DFT results

MgZn6O7 (No. 160), neutral H_{i}, 42-atom cell by DFT-HSE06 (remark: doubtful: the k-mesh, or the interpolation on it, may be too coarse) → calculated max. energy gap near EF 1.437 eV
YScCu2O4 (No. 164), H_{O} (site 2 of 2), 1 in 16 by DFT-PBEsol → calculated max. energy gap near EF 2.079 eV, calculated highest occupied to lowest unoccupied eigenvalue gap 0.000 eV
orthorhombic LaScO3, Se_{O} (4-fold site), 1 in 24 by DFT-r2SCAN → calculated max. energy gap near EF 4.046 eV, calculated highest occupied to lowest unoccupied eigenvalue gap 4.046 eV [observed: undoped LaScO3 (Pnma): band gap = 6.0 eV (onset of optical conductivity)]
ordered Si0.5Ge0.5 (No. 146) by GFN1-xTB (tight binding) → calculated max. energy gap near EF 0.327 eV, calculated highest occupied to lowest unoccupied eigenvalue gap 0.327 eV [observed: Si0.5Ge0.5 (alloy, amorphous): optical gap = 1.45 eV (film, hydrogenated a-Si,Ge:H, about 50 at.% Ge, glow discharge, Tauc plot)]
layered LiNbO2 by DD-RSH-CAM → calculated max. energy gap near EF 2.573 eV, calculated highest occupied to lowest unoccupied eigenvalue gap 2.573 eV
BiTeO4 (No. 5) by DFT-r2SCAN → calculated max. energy gap near EF 2.754 eV, calculated highest occupied to lowest unoccupied eigenvalue gap 2.754 eV
CN (Pnnm), Se substituting for C, 6.25% Se by DFT-r2SCAN → calculated max. energy gap near EF 1.589 eV, calculated highest occupied to lowest unoccupied eigenvalue gap 1.589 eV
MgCdZn2O4 (I-4m2) by mBJ → calculated max. energy gap near EF 2.232 eV, calculated highest occupied to lowest unoccupied eigenvalue gap 2.232 eV
SnGe4SiN8 (I-4), In substituting for Ge, 1 in 8 by DFT-HSE06 → calculated max. energy gap near EF 1.324 eV, calculated highest occupied to lowest unoccupied eigenvalue gap 1.321 eV, total magnetization of the cell 1 Bohr magnetons, largest on-site spin moment 0.489 Bohr magnetons
ordered Cd0.25Hg0.25Zn0.5S (No. 6), Cu_{Cd}, 1 in 4 by DFT-PBEsol → calculated max. energy gap near EF 0.653 eV, calculated highest occupied to lowest unoccupied eigenvalue gap 0.000 eV
Bi4Fe8SO17 (No. 6) by DFT-HSE06 (remark: not the ground state) → calculated max. energy gap near EF 2.210 eV, calculated highest occupied to lowest unoccupied eigenvalue gap 2.210 eV, largest on-site spin moment 4.239 Bohr magnetons
wurtzite-stannite Ag2ZnSiS4, Ge_{Si}, 1 in 4 by DFT-HSE06 → calculated max. energy gap near EF 2.348 eV, calculated highest occupied to lowest unoccupied eigenvalue gap 2.348 eV [observed: undoped Ag2ZnSiS4 (Pc): optical gap = 3.28 eV (at an unstated temperature, by diffuse reflectance spectroscopy)]
NiAs-type BaO (No. 194), Gd_{Ba}, 1 in 18 by DFT-HSE06 → calculated max. energy gap near EF 3.734 eV, calculated highest occupied to lowest unoccupied eigenvalue gap 0.000 eV [observed: undoped BaO (rocksalt, Fm-3m): band gap = 4.0 eV]
hexagonal BaTiO3 (P63/mmc) by N12-SX → calculated max. energy gap near EF 3.343 eV, calculated highest occupied to lowest unoccupied eigenvalue gap 3.343 eV [observed: BaTiO3 (P4mm): band gap = 3.2 eV (undoped)]
Ca3ZnMnO6 (No. 167), Mg_{Zn}, 1 in 4 by HISS (remark: not the ground state) → calculated max. energy gap near EF 4.880 eV, calculated highest occupied to lowest unoccupied eigenvalue gap 4.880 eV, total magnetization of the cell 12 Bohr magnetons, largest on-site spin moment 2.782 Bohr magnetons
Rb2ScInBr6 (R-3), neutral In interstitial, 30-atom cell by DFT-PBEsol → calculated max. energy gap near EF 2.212 eV, calculated highest occupied to lowest unoccupied eigenvalue gap 0.000 eV
Cd12Hg4PS15 (No. 44) by LC-ωPBE → calculated max. energy gap near EF 2.267 eV, calculated highest occupied to lowest unoccupied eigenvalue gap 0.000 eV
MgSnGe2O7 (No. 5), S_{O} (site 3 of 4), 4.76% S by DFT (LDA) → calculated max. energy gap near EF 1.910 eV, calculated highest occupied to lowest unoccupied eigenvalue gap 1.910 eV
Ca5P8 (C2/m), K substituting for Ca (site 1 of 3), 1 in 10 by vdW-DF3-opt2 → calculated max. energy gap near EF 1.037 eV, calculated highest occupied to lowest unoccupied eigenvalue gap 0.000 eV
cotunnite-type CaH2 by BLYP → calculated max. energy gap near EF 3.295 eV, calculated highest occupied to lowest unoccupied eigenvalue gap 3.295 eV
In3Ga2AlN6 (No. 146), O_{N} (site 1 of 4), 16.7% O by BEEF-vdW → calculated max. energy gap near EF 0.360 eV, calculated highest occupied to lowest unoccupied eigenvalue gap 0.000 eV
ordered Rb2S0.5Se0.5 (No. 166), neutral V_{S}, 24-atom cell by DFT-r2SCAN → calculated max. energy gap near EF 1.588 eV, calculated highest occupied to lowest unoccupied eigenvalue gap 0.659 eV
InAl2P2As (P63mc), Ge substituting for As, 1 in 8 by DFT-HSE06 (remark: doubtful) → calculated max. energy gap near EF 0.863 eV, total magnetization of the cell 0.000 Bohr magnetons, largest on-site spin moment 0.000 Bohr magnetons
scheelite-type ScVO4 (No. 88), Ta_{V}, 1 in 8 by DD-RSH-CAM → calculated max. energy gap near EF 5.058 eV, calculated highest occupied to lowest unoccupied eigenvalue gap 5.058 eV [observed: undoped ScVO4 (I41/amd): optical gap = 3.49 eV (77 K, lowest band of the luminescence excitation spectrum)]